Al$_{2}$GaN$_{3}$ in I4/mmm | PET-MAD-S 1.6 (machine-learned potential) (remark: without LO-TO splitting) | highest optical phonon frequency at Γ: 717 1/cm
Sc6YBiO12 in R-3 | HSE06 (remark: without LO-TO splitting) | highest optical phonon frequency at Γ: 640 1/cm
Sc4SbGaN2 in P-6m2 | PBEsol (remark: without LO-TO splitting) | highest optical phonon frequency at Γ: 475 1/cm
CdAgLaSb$_{2}$ in P3m1 | PET-OMat-S (machine-learned potential) (remark: without LO-TO splitting) | highest optical phonon frequency at Γ: 133 1/cm
Au4Se4IBr3 in P1 | PBEsol (remark: without LO-TO splitting) | highest optical phonon frequency at Γ: 244 1/cm
Na$_{3}$IF$_{2}$ in P$\bar{3}$m1 | B1WC (remark: without LO-TO splitting) | highest optical phonon frequency at Γ: 288 1/cm
AgCuLaGe$_{2}$ in I$\bar{4}$m2 | PET-OMat-S (machine-learned potential) (remark: without LO-TO splitting) | highest optical phonon frequency at Γ: 231 1/cm
OsCsF$_{6}$ in R$\bar{3}$, -3% uniaxial strain along [1-100] | PBEsol (remark: without LO-TO splitting) | highest optical phonon frequency at Γ: 664 1/cm
Zn$_{2}$Cd$_{4}$SeS$_{3}$Te$_{2}$ in C2, -3% biaxial strain in the (001) plane | r2SCAN (remark: without LO-TO splitting) | highest optical phonon frequency at Γ: 296 1/cm
YSm$_{2}$Mg in P4mm | SevenNet-l3i5 (machine-learned potential) (remark: without LO-TO splitting) | highest optical phonon frequency at Γ: 175 1/cm
barium tin fluoride BaSnF4 in #38, lattice fixed to that of BaGeF4 | r2SCAN (remark: without LO-TO splitting) | highest optical phonon frequency at Γ: 377 1/cm; vs measured: BaSnF4 (P4/nmm): highest zone-centre phonon 467 cm⁻¹ (powder, Raman at ambient pressure)
AlNi$_{2}$Ca in R$\bar{3}$m | PET-OMat-S (machine-learned potential) (remark: without LO-TO splitting) | highest optical phonon frequency at Γ: 366 1/cm